Calculated properties

When rhombohedral Cd2I3Cl (R-3m, No. 166) is calculated with PET-OMAD-S+D3(BJ) (machine-learned potential), the bulk modulus K is 22 GPa.
We ran MACE-MPA-0 (machine-learned potential) on La2InGaO6 (R3) and found that its bulk modulus K is 124 GPa.
When cubic tin arsenide (Fm-3m, No. 225) (keeping the SnSb lattice) is calculated with optB86b-vdW, the bulk modulus K is 23 GPa.
When tetragonal Sc2GaAlN4 (P4/mmm, No. 123) is calculated with vdW-DF-cx, the bulk modulus K is 207 GPa.
We ran DFT (r2SCAN) on hexagonal K2CdZnSb2 (P-6m2, No. 187) and found that its bulk modulus K is 26 GPa.
When monoclinic Ge3CO8 (C2, No. 5) is calculated with MACE-MPA-0 (machine-learned potential), the bulk modulus K is 35 GPa.
We ran DFT (PBE) on rhombohedral gallium phosphide (R-3m, No. 166) and found that its bulk modulus K is 69 GPa. Experiment gives GaP (zincblende, F-43m) a bulk modulus of 88.7 GPa.
When rocksalt tin monoselenide is calculated with SevenNet-l3i5 (machine-learned potential), the bulk modulus K is 48 GPa. Measurements on SnSe (alpha-SnSe, GeS type, orthorhombic Pnma) find a bulk modulus of 31.1 GPa (synchrotron powder XRD in DAC).
When rhombohedral Mg2HfSiO6 (R3, No. 146) (keeping the Mg2TiSiO6 lattice) is calculated with MACE-MPA-0 (machine-learned potential), the bulk modulus K is 188 GPa.
We ran PET-OMat-S (machine-learned potential) on rhombohedral TiTaNi3Al3 (R3m, No. 160) and found that its bulk modulus K is 145 GPa.
When NaLi2F3 (Immm) is calculated with DFT (PBE), the bulk modulus K is 55 GPa.
We ran PET-OMat-S (machine-learned potential) on Co3Ni2Si10 (Immm) and found that its bulk modulus K is 155 GPa.
When monoclinic Sc4AlN5 (C2/m, No. 12) is calculated with SevenNet-l3i5+D3(BJ) (machine-learned potential), the bulk modulus K is 213 GPa.
When antiperovskite Ca3PbO (Pm-3m) is calculated with CHGNet 0.3.0 (machine-learned potential), the bulk modulus K is 63 GPa.
We ran PET-OMat-S (machine-learned potential) on Fe2IrPd2Ni3 (Pmm2) and found that its bulk modulus K is 121 GPa.
When orthorhombic Ti2N2S (Cmc2_1, No. 36) is calculated with SevenNet-l3i5+D3(BJ) (machine-learned potential), the bulk modulus K is 39 GPa.
We ran GFN1-xTB (tight binding) on W2MoSnS8 (P-6m2) (remark: doubtful: it relaxed to a cell whose proportions differ from the given one's by over 8%) and found that its bulk modulus K is 68 GPa.
We ran DFT (r2SCAN) on cubic potassium cadmium fluoride (Pm-3m, No. 221) (keeping the KMnF3 lattice) and found that its bulk modulus K is 127 GPa.
We ran PET-OMAD-S (machine-learned potential) on trigonal Mg3Zn3S5Te (P3m1, No. 156) and found that its bulk modulus K is 58 GPa.
When orthorhombic CdHgSTe (Pmm2, No. 25) is calculated with PBE+D4, the bulk modulus K is 47 GPa.
We ran MACE-MPA-0 (machine-learned potential) on cubic TiZn2 (Fd-3m, No. 227) and found that its bulk modulus K is 121 GPa.
We ran SevenNet-0 (machine-learned potential) on CdZn2Sc2O6 (R3m) and found that its bulk modulus K is 135 GPa.
We ran PET-OMat-S (machine-learned potential) on orthorhombic Ta2Nb2WC5 (Imm2, No. 44) and found that its bulk modulus K is 315 GPa.
When Rb2AuCuO4 (Amm2) is calculated with SevenNet-0 (machine-learned potential), the bulk modulus K is 30 GPa.
We ran DFT (PBEsol) on rhombohedral Cd2SeTe (R3m, No. 160) and found that its bulk modulus K is 46 GPa.
We ran PET-OMat-S (machine-learned potential) on orthorhombic PtPd2GaAl2 (Cmmm, No. 65) and found that its bulk modulus K is 151 GPa.
When spinel MgRh2O4 is calculated with DFT (PBEsol), the bulk modulus K is 187 GPa.
We ran DFT-LDA on tetragonal TiSi5N8 (I-4, No. 82) and found that its bulk modulus K is 249 GPa.
When FeCo3PdNi3 (P-4m2) is calculated with SevenNet-0 (machine-learned potential), the bulk modulus K is 204 GPa.
We ran Stillinger-Weber (force field) on orthorhombic Cd5Hg2SeTe6 (Imm2, No. 44) and found that its bulk modulus K is 44 GPa.
When hexagonal Cr3Co3Bi2 (P-6m2, No. 187) is calculated with MACE-MPA-0 (machine-learned potential), the bulk modulus K is 52 GPa.
We ran PET-OMAD-S (machine-learned potential) on trigonal AlVC2 (P3m1, No. 156) and found that its bulk modulus K is 188 GPa.